Calculated properties

| crystal | space group | system | functional | remark | result | lab value |
|---|---|---|---|---|---|---|
| Cu2SO4 | #70 | 2D sheet, 1 layer | r²SCAN+D4 | - | electron band mass 0.89 m_0 | - |
| rock-salt PbSe | Fm-3m | (110) surface, 4.4 Å film | PBE | - | nearest-neighbor distance averaged over all atoms 2.851 angstrom; separation of the film's two opposite outermost atomic planes 1.951 angstrom; shortest interatomic distance 2.851 angstrom | - |
| Al2SbAs | #31 | - | PET-OMat-S (machine-learned potential) | - | E_form -0.29 eV atom⁻¹ | - |
| GaInS2 | #160 | 2D sheet, 1 layer | PBE+D3(BJ) | doubtful | E_vac − E_VBM 6.26 eV | - |
| SnSiGe2 | #160 | In substitutional on Si (site 2 of 2), 1 in 8 | PBEsol | - | a 4.134 angstrom; length of lattice vector c 40.83 angstrom; mean dopant–neighbour distance over the 4 closest atoms 2.582 angstrom; per-atom volume change ΔV/V0 1.531 % | - |
| VMoAs2 | P-3m1 | (10-10) surface, 8.6 Å film | LDA | doubtful: it includes the strain energy of another functional's geometry | surface formation energy 1.70 J/m2 | - |
| Hg2PI | #160 | 2D sheet, 3 layers | LDA | doubtful | electron work function 4.00 eV | - |
| TaSiC2 | #160 | - | AM05 | doubtful: the average over energy may be far from the value at the Fermi level itself, and can even change the other way | density of states N(E) averaged over approximately EF ± 0.4 eV 0.345 states/eV per atom | - |
| ScSn3 | P63/mmc | neutral C interstitial, 24-atom cell | PBEsol | - | density of states N(E) averaged over approximately EF ± 0.4 eV 0.551 states/eV per atom | - |
| Si3CSn2 | #44 | (010)-oriented surface, 11.8 Å film | PBEsol | - | nearest-neighbor distance averaged over all atoms 2.228 angstrom; separation of the film's two opposite outermost atomic planes 10.25 angstrom; shortest interatomic distance 2.074 angstrom | - |
| γ-MoC | #187 | (11-20)-oriented surface, 7.2 Å film | PBE | - | electron work function 4.20 eV | MoC (phase not stated): work function = 3.8 eV |
| ZrTi2N3 | P-3m1 | neutral H interstitial, 24-atom cell | PBE | - | density of states N(E) averaged over approximately EF ± 0.4 eV 0.378 states/eV per atom | - |
| RbO3Br | #160 | - | r2SCAN | - | E_form -0.72 eV atom⁻¹ | formation enthalpy = -367.3 kJ/mol (298.15 K, National Bureau of Standards evaluation of thermochemical measurements) |
| W2SSe3 | #156 | As substitutional on S, 1 in 4 | PBE+D3(BJ) | - | a 3.261 angstrom; length of lattice vector c 12.49 angstrom; mean dopant–neighbour distance over the 3 closest atoms 2.533 angstrom; per-atom volume change ΔV/V0 0.071 % | - |
| Sb2SeTe2 | - | Bi substitutional on Se in a sheet, under +1.2% of biaxial strain in its plane, 1 in 7 | HSE06 | - | E_vac − E_VBM 5.14 eV | - |
| AlIn3Pt2 | #65 | - | PBEsol | - | lowest zone-center optical phonon frequency (negative if imaginary) 47.78 cm-1 | - |
| V2ZrHfH8 | #166 | - | LDA | doubtful | maximum site-projected spin moment 0.000 Bohr magnetons | - |
| Mg2SiGeO6 | #146 | - | LDA | - | bulk modulus 204 GPa | - |
| gahnite (Al2ZnO4) | - | neutral Zn vacancy, 28-atom cell | r2SCAN | - | mean outward relaxation of the nearest neighbours around the defect 0.098 angstrom; maximum host-atom displacement 0.109 angstrom | - |
| SnHfSSe3 | #156 | Te substitutional on S, 1 in 4 | r²SCAN+D3(BJ) | - | substitution energy 0.77 eV | - |
| WTiO4 | #119 | (100)-oriented surface, 7.8 Å film | PBEsol | - | surface formation energy 1.01 J/m2 | - |
| SnZrS3Se | #156 | neutral Se vacancy, 24-atom cell | r²SCAN+D3(BJ) | - | mean outward relaxation of the nearest neighbours around the defect -0.002 angstrom; maximum host-atom displacement 0.645 angstrom | - |
| TiZrSe4 | - | Sb substitutional on Se (next to 2 Ti and 1 Zr) in a sheet, 1 in 24 | r2SCAN | - | substitution energy 2.43 eV | - |
| VO2 | Pnma | (010) surface, 7.7 Å film | PBE | - | total magnetic moment per atom 0.33 μB/atom | - |